First-principles data

beta-gold monoselenide by optB86b-vdW → volume 23.2 Å³ per atom; vs measured: volume 23.02 Å³/atom (diffraction)
Ti5NbC3 (#12) by DFT-r2SCAN → formation energy -0.67 eV per atom
LiSm2Rh2 (#71) by the free ion's multiplets → free f ion's effective moment at 300 K 1.6 μB
Nb4AlC2 (#194) by DFT-PBEsol → volume 14.1 Å³ per atom